GGA-PBEsol gives a neutral lithium interstitial in Sr$_{2}$TiCrO$_{6}$ (Fm$\bar{3}$m) (40 atoms/cell) a largest atomic shift in the host crystal of 0.325 Å.

DD-RSH-CAM gives a lead dopant on a magnesium site in MgO (1 of 27 replaced) a calculated largest energy gap near the Fermi level of 5.460 eV and a calculated energy gap between occupied and unoccupied states of 5.460 eV. Measurements on undoped MgO (rock salt, Fm-3m) find a band gap of 7.83 eV.

r2SCAN+rVV10 predicts that Pb substituting for Sb in Sr4SbTe3 (Pm-3m) (1 in 4) has a density of electronic states g(E) within roughly 0.4 eV on either side of the Fermi level of 0.457 states/eV per atom.

rev-vdW-DF2 predicts that AlBiS$_{2}$(010) (P2/c) (10.5 Å thick) has a density of electronic states g(E) within roughly 0.2 eV on either side of the Fermi level of 0.108 states/eV per atom.